{"compound": "cassiterite (tin dioxide)", "system": "ε_biax = +1.6% in the (001) plane", "method": "LDA", "E_strained − E_unstrained [meV per atom]": 5.685, "mean biaxial stress (tension positive) [GPa]": 4.733}
{"compound": "Al4 Ti3", "space_group": "C2/m, no. 12", "method": "GGA-PBEsol", "ρ [g cm⁻³]": 3.756, "nearest-neighbor distance averaged over all atoms [Å]": 2.705, "unit-cell parameter a [Å]": 9.450, "b lattice parameter [Å]": 4.192, "c lattice constant [Å]": 5.614, "β angle of the conventional unit cell [°]": 90.34}
{"compound": "Ag2 Ge1 Hg1 S4", "space_group": "I-4, no. 82", "method": "PBE+D3(BJ)", "remark": "doubtful", "direction-averaged hole mass m_h (harmonic mean) [m_e]": 1.229}
{"compound": "monoclinic CuF2", "space_group": "P21/c", "method": "GGA-PBE", "remark": "not the ground state", "largest local spin magnetic moment μ_spin [μB]": 0.723, "measured": "ordered moment = 0.75 μB (for Cu, at 1.9 K, by neutron diffraction, on a powder)"}
{"compound": "Al1 Mg1 Mo4", "space_group": "C2/m, no. 12", "system": "ε_biax = +1.2% in the (001) plane", "method": "r²SCAN", "V/N [Å3/atom]": 16.4}
{"compound": "C1 Cr6 Cu2 N1", "space_group": "Fm-3m, no. 225", "method": "GGA-PBEsol", "V/N [Å3/atom]": 10.6}
{"compound": "Mg4 Mn1 S5", "space_group": "P3m1, no. 156", "method": "GGA-PBEsol", "net magnetic moment μ [μB per atom]": 0.50}
{"compound": "Ba2SrTi3O9", "space_group": "P3m1", "method": "rigid-ion Morse (force field)", "remark": "doubtful", "V/N [Å3/atom]": 12.6}
{"compound": "Mg2 O3 Zn1", "space_group": "I4/mmm, no. 139", "system": "under +3% shear between [001] and [110]", "method": "rigid-ion Morse (force field)", "E_strained − E_unstrained [meV per atom]": 2.918, "shear stress [GPa]": 3.329}
{"compound": "Au2BiAsO8", "space_group": "C2", "system": "+3% uniaxial strain along [100]", "method": "PW91", "remark": "doubtful", "direction-averaged hole mass m_h (harmonic mean) [m_e]": 4.465}
{"compound": "P2 Si1 Sn1", "space_group": "R3m, no. 160", "method": "HSE06@PBE", "calculated electronic band gap [eV]": 1.04}
{"compound": "TiSi (titanium monosilicide)", "space_group": "Cmmm, no. 65", "system": "+4.5% biaxial strain parallel to (001), zero out-of-plane strain", "method": "PET-OMat-S (machine-learned potential)", "lowest ω_opt(Γ) (< 0 if imaginary) [cm⁻¹]": 110.2}
{"compound": "In4GaP3As2", "space_group": "R3m", "method": "PBE+D3", "ΔE_f [eV per atom]": -0.25}
{"compound": "Co1 Sb2 Sn1", "space_group": "R3m, no. 160", "method": "GGA-PBEsol", "ΔE_f [eV per atom]": 0.26}
{"compound": "Al1 Ga1 In2 O6", "space_group": "P-6m2, no. 187", "system": "ε_biax = -1% in the (0001) plane", "method": "HSE", "calculated electronic band gap [eV]": 3.32}
{"compound": "B1 indium nitride", "system": "ε_biax = -0.75% in the (001) plane", "method": "SevenNet-0 (machine-learned potential)", "remark": "without LO-TO splitting", "highest Γ-point phonon frequency [cm⁻¹]": 301, "measured": "InN (F-43m): highest zone-centre phonon = 457 cm⁻¹ (film, Raman scattering)"}
{"compound": "Al2 Co1 Cu1", "space_group": "R3m, no. 160", "system": "ε_biax = +2% in the (10-10) plane", "method": "MACE-MPA-0 (machine-learned potential)", "V/N [Å3/atom]": 13.6}
{"compound": "GeSb2Te4", "space_group": "I-4m2", "system": "at 4 GPa", "method": "PET-OMat-S (machine-learned potential)", "V/N [Å3/atom]": 29.8}
{"compound": "Ba1 O6 Pb1 Ti2", "space_group": "Pmm2, no. 25", "system": "+1% uniaxial deformation along [001]", "method": "GGA-PBEsol", "V/N [Å3/atom]": 12.7}
{"compound": "N3 Nb1 Ta1 V1", "space_group": "P-6m2, no. 187", "system": "P-6m2-type order, 0% pairs of dissimilar atoms", "method": "RPBE", "DOS within ~0.4 eV of E_F [states/eV per atom]": 0.159}
{"compound": "Mo3 Re1 Se8", "space_group": "Pmm2, no. 25", "method": "GGA-PBEsol", "remark": "doubtful: it includes the strain energy of another functional's geometry", "ΔE_f [eV per atom]": -0.58}
{"compound": "Ga2 In1 N4 Sc1", "space_group": "P2/m, no. 10", "method": "GGA-PBEsol", "V/N [Å3/atom]": 10.6}
{"compound": "Nb1 Sc1 Si2", "space_group": "Pmn2_1, no. 31", "system": "ε_biax = -2.4% in the (010) plane", "method": "GGA-PBEsol", "V/N [Å3/atom]": 15.7}
{"compound": "La3YTi4O12", "space_group": "Im-3m", "method": "GGA-PBEsol", "DOS within ~0.4 eV of E_F [states/eV per atom]": 0.393}
{"compound": "Pd3 Rb2 Te4", "space_group": "Fddd, no. 70", "method": "GLLB-SC", "calculated electronic band gap [eV]": 0.94}
{"compound": "Hf1 Te8 Ti2 Zr1", "space_group": "P2/m, no. 10", "method": "PET-MAD-S 1.6 (machine-learned potential)", "remark": "doubtful: it includes the strain energy of another functional's geometry", "ΔE_f [eV per atom]": -0.93}
{"compound": "A-type Y2O3", "space_group": "P-3m1", "method": "GGA-PBE", "calculated smallest direct gap [eV]": 4.689, "measured": "Y2O3 (Ia-3): band gap = 5.6 eV (approximate)"}
{"compound": "Bi3 Ge1 Sb1 Te7", "space_group": "P3m1, no. 156", "method": "PBE0@PBE", "remark": "doubtful: the step to a band edge, which was taken from another method's bands, may not hold here", "calculated smallest direct gap [eV]": 1.013}
{"compound": "Cd4Se3Te", "space_group": "P3m1", "method": "GGA-PBEsol", "remark": "doubtful: the gap is so narrow that the bands may be crossed or inverted", "calculated electronic band gap [eV]": 0.05}
{"compound": "Al9 Mn1 Nd1", "space_group": "P6_3/mmc, no. 194", "method": "GGA-PBE", "ΔE_f [eV per atom]": -0.20}
{"compound": "Al3 Cu2 Ir1", "space_group": "Fmm2, no. 42", "system": "P = 1.5 GPa", "method": "GGA-PBEsol", "DOS within ~0.2 eV of E_F [states/eV per atom]": 0.323}
{"compound": "MgCdZnO3", "space_group": "P3m1", "method": "HSE06@PBE", "calculated electronic band gap [eV]": 1.96}